{"formula": "B-V2O5", "sg": "C2/c", "case": "+1.5% biaxial strain in the (010) plane", "xc": "hybrid DFT (HSE06)", "calculated smallest direct gap [eV]": 2.807, "lab value": "unstrained V2O5 (Pmmn): smallest direct gap 2.3 eV (powder, diffuse reflectance)"}
{"formula": "NaLiS", "sg": "F-43m", "xc": "DFT-PBEsol", "shear modulus (VRH average) [GPa]": 13.48, "VRH-averaged elastic modulus E [GPa]": 35.77, "C11 [GPa]": 66.05, "C12 [GPa]": 18.75, "C44 [GPa]": 9.08}
{"formula": "CaB2C2", "sg": "I4/mcm", "xc": "DFT-PBEsol", "E_f [eV per atom]": -0.36}
{"formula": "Ta2ZrMoP4", "sg": "Pmm2", "xc": "hybrid DFT (HSE06)", "remark": "doubtful: it includes the strain energy of another functional's geometry", "E_f [eV per atom]": -1.05}